DFT results

PET-OMat-S (machine-learned potential) run on La2RuIr3 [P6_3/mmc] (remark: without LO-TO splitting) finished: top optical phonon = 214 cm⁻¹
PET-MAD-S 1.6+D3(BJ) (machine-learned potential) run on CsNa2TaS4 [I-42m] (remark: without LO-TO splitting) finished: top optical phonon = 432 cm⁻¹
PET-OMat-S+D3(BJ) (machine-learned potential) run on ZrPtSSe3 [Cm] (remark: without LO-TO splitting) finished: top optical phonon = 377 cm⁻¹
r²SCAN run on SrFe2NAs [Cmcm] (remark: without LO-TO splitting) finished: top optical phonon = 837 cm⁻¹
MACE-MPA-0 (machine-learned potential) run on V7Si [I4/mmm] (remark: without LO-TO splitting) finished: top optical phonon = 295 cm⁻¹
GGA-PBEsol run on Cd3ZnSTe3 [R3m] (remark: without LO-TO splitting) finished: top optical phonon = 268 cm⁻¹
PET-OMat-S (machine-learned potential) run on CaLa2P [R-3m] (remark: without LO-TO splitting) finished: top optical phonon = 265 cm⁻¹
GGA-PBEsol run on La3Ni7Cu2 [C2/m] (remark: doubtful: it relaxed to a cell whose proportions differ from the given one's by over 8%; without LO-TO splitting) finished: top optical phonon = 272 cm⁻¹
GGA-PBEsol run on NaBi2NbO6 [P2_1/c] (remark: without LO-TO splitting) finished: top optical phonon = 690 cm⁻¹
GGA-PBEsol run on SrLaAgIn [F-43m] (remark: without LO-TO splitting) finished: top optical phonon = 124 cm⁻¹
PET-MAD-S 1.6+D3(BJ) (machine-learned potential) run on TaIrZn2 [F-43m] (remark: without LO-TO splitting) finished: top optical phonon = 197 cm⁻¹
GGA-PBEsol run on ScVO4 [P2/c] (remark: without LO-TO splitting) finished: top optical phonon = 847 cm⁻¹ [measured: ScVO4 (I41/a): highest zone-centre phonon 826.1 cm⁻¹ (powder, Raman)]
GGA-PBEsol run on SrLaCo [Cmcm] (remark: without LO-TO splitting) finished: top optical phonon = 186 cm⁻¹
GGA-PBEsol run on Cu2HgGeSSe3 [Cm] (remark: without LO-TO splitting) finished: top optical phonon = 331 cm⁻¹
MACE-MPA-0 (machine-learned potential) run on Mg3IrGa3Ge2 [P-62m] (remark: without LO-TO splitting) finished: top optical phonon = 195 cm⁻¹
GGA-PBEsol run on La4CoCl5 [C2/m] (remark: without LO-TO splitting) finished: top optical phonon = 214 cm⁻¹
PET-MAD-S 1.6 (machine-learned potential) run on Cs2BaI4 [C2/m] (remark: without LO-TO splitting) finished: top optical phonon = 104 cm⁻¹
GGA-PBEsol run on In2GaP2As [Cm] (remark: without LO-TO splitting) finished: top optical phonon = 349 cm⁻¹
GGA-PBEsol run on KLi2Sb [Pmmn] (remark: without LO-TO splitting) finished: top optical phonon = 397 cm⁻¹
GGA-PBEsol run on YPd2Au8 [C2/m] (remark: without LO-TO splitting) finished: top optical phonon = 190 cm⁻¹
r²SCAN run on MnFeNi2 [R3m] (remark: doubtful; without LO-TO splitting) finished: top optical phonon = 307 cm⁻¹
MEAM (force field) run on V5Pd [C2/m] (remark: doubtful: it relaxed to a cell whose proportions differ from the given one's by over 8%; without LO-TO splitting) finished: top optical phonon = 261 cm⁻¹
MACE-MPA-0 (machine-learned potential) run on Co4NiIn5 [P4/mmm] (remark: without LO-TO splitting) finished: top optical phonon = 183 cm⁻¹
SevenNet-l3i5 (machine-learned potential) run on Mn3Ga2Al2 [C2/m] (remark: without LO-TO splitting) finished: top optical phonon = 346 cm⁻¹